First-principles data

Crystal, Space group, Case, Functional, Remark, Result, lab value
baddeleyite-type hafnia, -, geometry: r2SCAN, PBE0, -, computed band gap 6.45 eV, band gap = 5.7 eV (monoclinic)
CaZnOS, P63mc, -, r2SCAN meta-GGA, -, cell parameter a 3.751 angstrom; unit-cell parameter c 11.334 angstrom, "a = 3.757, c = 11.404 Å"
Ce2O3, P-3m1, -, optB88-vdW, -, E_form -3.56 eV/atom, "formation enthalpy = -1790 kJ/mol (A-type hexagonal, 298 K)"
hexagonal potassium tetrasilicate, P63/m, -, DFT (PBE), -, E_form -2.60 eV/atom, "K2Si4O9 (triclinic, P-1): formation enthalpy = -4315.8 kJ/mol, or -2.982 eV/atom (298 K)"
rock-salt cerium nitride, -, -, LAK, -, Ce spin moment 0.80 μ_B, -
hexagonal lithium iodate, P63, -, HSE06 hybrid DFT, -, cell parameter a 5.490 angstrom; unit-cell parameter c 5.211 angstrom, a = 5.481 Å
monoclinic nickel tungstate, -, -, r2SCAN0, -, computed minimum direct band gap 5.50 eV, "NiWO4 (P2/c): smallest direct gap = 3.0 eV (nanostructure, UV-Vis-NIR absorbance)"
orthorhombic barium bromide, -, -, rVV10, -, computed band gap 4.04 eV, -
Tb3Fe5O12, Ia-3d, -, RPBE, -, compression modulus 134 GPa, -
tetragonal uranium tetraboride, P4/mbm, -, HSE06 hybrid DFT, -, E_form -0.66 eV/atom, "formation enthalpy = -245.6 kJ/mol, or -0.50909 eV/atom (298 K)"
orthorhombic terbium manganite, -, -, revPBE, the highest of several in any direction, longitudinal optical phonon frequency at the Γ point 643 cm^-1, -
filled skutterudite LaOs4Sb12, -, -, optB86b-vdW, -, magnetization M 0.00 μ_B/atom, -
2H-tungsten diselenide, -, -, optB88-vdW, -, E_form -0.54 eV/atom, formation enthalpy = -0.6402 eV/atom (298 K)
spinel ZnCr2S4, Fd-3m, -, revTPSS, in its own antiferromagnetic order, magnetization M 0.00 μ_B/atom, "saturation moment per atom = 0.8571 μB (single crystal, in a saturating field, 1.5 K, pulsed-field magnetisation)"
monoclinic AuTeI, P21/c, -, r2SCAN meta-GGA, -, E_form -0.14 eV/atom, -
rutile NiF2, P42/mnm, -, r2SCAN+D3, -, cell parameter a 4.636 angstrom; unit-cell parameter c 3.057 angstrom, "a = 4.651, c = 3.084 Å (tetragonal)"
monoclinic Li3NiCoMnO6, C2, -, DFT (PBEsol), -, highest Γ-point phonon frequency including LO-TO splitting 622 cm^-1, -
orthorhombic HgCdSBr, Cmmm, -, HSEsol, -, cell parameter a 9.587 angstrom; unit cell dimension b 16.524 angstrom; unit-cell parameter c 5.407 angstrom, -
monoclinic CeWO4Cl, Pc, -, r2SCAN meta-GGA, -, mean atomic volume 15.8 Å^3/atom, "volume = 15.78 Å³/atom (298 K, diffraction)"
Zr2InC MAX phase, P63/mmc, -, revPBE+D3, -, E_form -0.77 eV/atom, -
ScF3, Pm-3m, -, LAK, -, mean atomic volume 16.5 Å^3/atom, "volume = 16.15 Å³/atom (300 K, diffraction)"
α-molybdenum disilicide, -, -, vdW-DF-cx, -, elastic constant C33 510 GPa; elastic constant C44 200 GPa; elastic constant C66 198 GPa, "C33 = 514.5 GPa, C44 = 204.2 GPa, C66 = 193.6 GPa"
rock-salt ytterbium phosphide, -, -, vdW-DF2, -, cell parameter a 5.778 angstrom, a = 5.554 Å (NaCl type)
cubic gallium antimonide, -, -, HSE06 hybrid DFT, -, computed band gap 0.68 eV, band gap = 0.7 eV (sphalerite)
monoclinic zirconium dioxide, -, -, HSEsol, -, E_form -3.69 eV/atom, formation enthalpy = -258.1 kcal/mol (monoclinic)
D022 tantalum trialuminide, -, -, r2SCANh, -, E_form -0.41 eV/atom, formation enthalpy = -26.1 kcal/mol (298 K)
MgAgAs-type ErPdSb, -, -, r2SCAN meta-GGA, -, rigidity modulus μ of the isotropic aggregate 49.7 GPa; orientation-averaged Poisson's ratio 0.288; elastic constant C12 71.3 GPa; elastic constant C13 71.3 GPa; elastic constant C44 53.9 GPa; elastic constant C66 53.9 GPa, -
rock-salt europium telluride, -, -, vdW-DF-cx, -, elastic constant C33 110 GPa; elastic constant C44 15.5 GPa; elastic constant C66 15.5 GPa, "C44 = 16.3 GPa (single crystal, 77.6 K, ultrasonic velocities)"
wurtzite ZnS, P63mc, on the r2SCAN structure, CAM-B3LYP, -, computed band gap 6.15 eV, "band gap = 3.91 eV (2H, 2 K, gap at Gamma)"
tetragonal silver thiogallate, -, geometry: r2SCAN, "r2SCAN with independent particles and HSE06's gap, where absorption reaches 1 per μm", -, computed optical bandgap (Eg^opt) 2.38 eV, "band gap = 2.6 eV (chalcopyrite, direct, approximate)"
mullite-type Bi2Ga4O9, -, -, optB86b-vdW, -, elastic constant C33 201 GPa; elastic constant C44 61.5 GPa; elastic constant C66 69.8 GPa, -
rhombohedral NaYbS2, R-3m, -, "r2SCAN, corrected for spin-orbit coupling", -, computed band gap 0.00 eV, "optical gap = 2.7 eV (roughly, at an unstated temperature, by optical absorption)"